DFT-r2SCAN run on rock-salt CaSe [Fm-3m] (remark: without LO-TO splitting) finished: ω_max(Γ) = 179 1/cm; vs observed: highest zone-centre phonon 168 cm⁻¹ (single crystal, infrared reflection)
DFT-r2SCAN run on cubic nickelous oxide (remark: with HSE06's ε∞) finished: NAC-corrected ω_max at Γ = 598 1/cm, ωLO(Γ) = 598 1/cm; vs observed: zone-centre LO phonon 577 cm⁻¹ (298 K, neutron scattering)
DFT-PBE run on zinc blende boron nitride (remark: of the electrons alone, at long wavelengths) finished: refractive index = 2.15, birefringence = 0.000; vs observed: refractive index 2.117 (zincblende, nominally at 540-590 nm); BN (hexagonal layered (hBN), P63/mmc): size of the birefringence 0.9 (single crystal, at 250 nm, optically negative, imaging spectroscopic ellipsometry)
BLYP run on tungsten tetraboride [P6_3/mmc] finished: average volume per atom = 8.6 Å³/atom
vdW-DF2 run on EuB6 [Pm-3m] finished: computed band gap Eg = 0.00 eV
rev-vdW-DF2 run on chalcopyrite zinc germanium diarsenide finished: sound velocity, longitudinal = 4.64 km s⁻¹, transverse sound speed cT = 2.69 km s⁻¹, θD = 310 K; vs observed: transverse speed of sound 2.73 km/s, Debye temperature 263 K (from elastic constants)
OFR2 run on Ta4AlC3 MAX phase (remark: without LO-TO splitting) finished: ω_max(Γ) = 673 1/cm; vs observed: highest zone-centre phonon 685 cm⁻¹ (α, highest Raman-active mode, E1g, Raman spectroscopy)
BEEF-vdW run on D019 Mg3Cd finished: average volume per atom = 22.4 Å³/atom